DFT results

CrZrTaO6 in P42nm
functional: r2SCAN+U shifted to the HSE06 gap
direct absorption edge (α = 1 μm⁻¹): 4.44 eV
calculated blueshift of the absorption onset from the bandgap: 0.40 eV
direct absorption edge (α = 10 μm⁻¹): 5.21 eV
direct-transition absorption coefficient α(589 nm): 0.00 per μm
theoretical maximum power conversion efficiency of a 0.5 μm thick solar cell from direct absorption: 0.0 %

Mn2Pd8Zn in C2/m, #12
functional: r2SCAN
g(EF): 0.48 per eV per atom

NaAg2PS4 in I-42m
functional: r2SCAN with spin–orbit coupling
spin splitting of the valence band: 0.00 meV
valence-band spin-splitting constant: 0.14 eV Å
SOC-induced conduction-band spin splitting: 0.00 meV

AsCoNiO6 in P-31c, #163
functional: r2SCAN+U
calculated band gap: 0.00 eV

ε-H2O2Zn
functional: r2SCAN
energy above the convex hull: 1 meV atom⁻¹
crystal binding energy relative to isolated atoms: 3.65 eV per atom
theoretical density: 3.18 g/cm³
lab value: density = 3.05 g/cm³ (orthorhombic, 298 K)

Co3Fe in P4/mmm, #123
functional: r2SCAN
G: 110 GPa
elastic modulus: 279 GPa
Poisson's ratio ν: 0.27
theoretical density: 8.64 g/cm³
bulk modulus (K): 204 GPa
universal elastic anisotropy index: 0.80

C11H9F2NO2 in P-1
functional: r2SCAN+rVV10 shifted to the HSE06 gap
n (λ = 589 nm, E at 34° to b): 1.50
n (λ = 589 nm, E at 49° to c): 1.88
n (λ = 589 nm, E at 42° to c): 2.19

C2NSc6Se3 in C2/m, #12
functional: r2SCAN
n(Sc 3d) per atom summed over filled states: 1.6
normalized first moment of the occupied Sc 3d projected density of states about EF: -3.20 eV
n(C 2p) per atom summed over filled states: 3.5
normalized first moment of the occupied C 2p projected density of states about EF: -2.43 eV
n(N 2p) per atom summed over filled states: 4.3
normalized first moment of the occupied N 2p projected density of states about EF: -3.80 eV

C14H16N2O2S in P-1, #2
functional: r2SCAN+rVV10
me* (DOS): 5.7 m0
effective density of states in the conduction band at 300 K: 3.4e+20 cm^-3
spacing of the two lowest CBs: 0.07 eV
valence-band hole effective mass: 14 m0
hole DOS effective mass: 9.6 m0
effective valence band density of states (300 K): 7.5e+20 cm^-3

Rb4YAc3Se8 in R-3m
functional: r2SCAN+rVV10
n(Se 4p) per atom summed over filled states: 4.8
barycentre of the filled part of the Se 4p band referenced to the valence band edge Ev: -1.02 eV

cubic CsF3Mn
functional: r2SCAN+U
largest on-site spin moment (sphere-integrated): 4.31 μB
lab value: ordered moment = 4.77 μB (for Mn, 10 K, neutron powder diffraction)

Ni9Ti2V in P4/mmm, #123
functional: r2SCAN
interband imaginary permittivity ε″ at 0.5 eV: 23
interband imaginary permittivity ε″ at 0.75 eV: 24
interband imaginary permittivity ε″ at 1 eV: 33
interband imaginary permittivity ε″ at 1.25 eV: 46
interband imaginary permittivity ε″ at 1.5 eV: 50
interband imaginary permittivity ε″ at 2 eV: 50

Cs2AcCo2O6 in R-3m
functional: HSE06
maximum magnitude of the atomic-sphere moment μ(Co): 2.53 μB
maximum magnitude of the atomic-sphere moment μ(O): 0.24 μB

Ca3Ge2Zn4 in C2/m, #12
functional: r2SCAN
stiffness coefficient c46: -9.8 GPa

Ag5InSr in I-4m2, #119
functional: r2SCAN
minimum Ag–In interatomic distance: 2.78 Å
smallest silver–silver separation d_min: 2.79 Å
minimum Sr–Ag interatomic distance: 3.17 Å

K2LiO4V in C2/m, #12
functional: r2SCAN
electron effective mass at 14° from the a axis: 6.4 m0
conduction-band effective mass along b: 14 m0
me* (14° from c*): 20 m0